DFT results

1. LiPdIn2 (space group Fm-3m): DFT (PBE) volume 18 Å³/atom
2. rock-salt magnesium monosulfide (space group Fm-3m, No. 225), at 10 GPa: PET-OMAD-S (machine-learned potential) volume 16 Å³/atom [expt.: MgS (Fm-3m) at ambient pressure: volume = 17.61 Å³/atom (diffraction)]